ceria (CeO2) (Fm-3m): calculated and measured properties

C11: calculated: vdW-DF3-opt2 342 GPa; B3LYP 373 GPa; PBEsol 357.8 GPa; PBE+D3 342 GPa; PBE 324.4 GPa; revPBE+D3 338 GPa; MS2 363 GPa; r²SCAN 363.9 GPa; PBE0 403 GPa; optB86b-vdW 341 GPa; PET-OMat-S (machine-learned potential) 334.8 GPa; HSE06 402 GPa; LDA 375 GPa; SCAN 365 GPa | measured: 403 GPa (fluorite, single crystal, 298 K)
Static dielectric constant: calculated: PBEsol 28.3; HSEsol 25.7; r2SCAN+D3 27.7; PBE 31.36; r²SCAN 28.5; PBE+D3 29.8; r2SCAN0 26.4; r2SCANh 27.5; HSE06 27.8; r2SCAN+D3(BJ) 27.76; LDA 26.73; r2SCAN+rVV10 27.3; RPBE 35.1; PBE0 27.6 | measured: 26 (bulk); 23 (microwave dielectric resonator); 21
Poisson's ratio: calculated: revPBE 0.326; PBE0 0.325; optB86b-vdW 0.319; r2SCAN+rVV10 0.319; r2SCANh 0.323; revPBE+D3 0.318; BLYP 0.322; PBE 0.33; PBEsol 0.317; HSE06 0.324; r²SCAN 0.32; optB88-vdW 0.318; LDA 0.314; AM05 0.316 | measured: 0.3 (fluorite, 298 K); 0.311 (cubic)
Longitudinal speed of sound: calculated: vdW-DF-cx+U 6.591 km/s; HSE06 6.621 km/s; r2SCAN, from the elastic constants 6.45 km/s; PET-OMat-S (machine-learned potential) 6.187 km/s; r²SCAN 6.451 km/s; SevenNet-l3i5 (machine-learned potential) 6.097 km/s; r2SCAN+rVV10 6.522 km/s; LDA 6.599 km/s; PBEsol 6.426 km/s; PBE 6.111 km/s; rVV10+U 6.41 km/s; rev-vdW-DF2 6.078 km/s | measured: 6.357 km/s (cubic fluorite, ceramic, ultrasonic time of flight in Paris-Edinburgh press)
Debye temperature: calculated: PBEsol 470.6 K; PET-OMat-S (machine-learned potential) 444.4 K; r2SCAN, from the elastic constants 458 K; r2SCAN+rVV10 473.4 K; LDA 488.1 K; r²SCAN 465.5 K; rev-vdW-DF2 427.5 K; HSE06 477.9 K; vdW-DF-cx+U 476.5 K; rVV10+U 457.4 K; PBE 429.5 K; SevenNet-l3i5 (machine-learned potential) 430.7 K | measured: 455 K (polycrystal, calorimetric, T^3 term of the heat capacity below 10 K)
Band gap: calculated: rVV10+U 2.21 eV; HSE06 3.56 eV; PBEsol-1/2, on the r2SCAN structure 2.64 eV; SOGGA 1.99 eV; revPBE+D3(BJ) 1.72 eV; r2SCANh 3.09 eV; PBE+D3(BJ) 1.91 eV; PBEsol+D3(BJ)+SOC 1.92 eV; mBJ 2.04 eV; PBE0 4.35 eV; LC-ωPBE, on the r2SCAN structure 8.67 eV; LDA 1.97 eV; B3LYP 3.71 eV; BLYP 1.77 eV | measured: 3.23 eV (fluorite, diffuse reflectance)
Young's modulus: calculated: LDA 229.4 GPa; LAK 181 GPa; rVV10 188 GPa; SCAN 199 GPa; HSE06 219 GPa; AM05 206 GPa; r²SCAN 206 GPa; MS2 209 GPa; BLYP 172 GPa; PBE0 219 GPa; r2SCAN+D3 212 GPa; PBEsol 211.3 GPa; PBE 175.3 GPa; HSE06+D3 237 GPa | measured: 200 GPa (ceramic, 297 K); 249 GPa (fluorite, polycrystal, 298 K); 215 GPa (polycrystal, nanoindentation)
Lattice constant a: calculated: rVV10 5.504 Å; BLYP 5.536 Å; revPBE 5.494 Å; BEEF-vdW 5.503 Å; HSE06 5.394 Å; AM05 5.404 Å; r2SCANh 5.416 Å; LDA 5.363 Å; PBE+D3 5.433 Å; PBE0 5.396 Å; HSEsol 5.357 Å; r2SCAN+D4 5.426 Å; r²SCAN 5.435 Å; PBE 5.464 Å | measured: 5.413 Å (fluorite, powder, XRD); 5.411 Å (cerianite); 5.409 Å (fluorite type)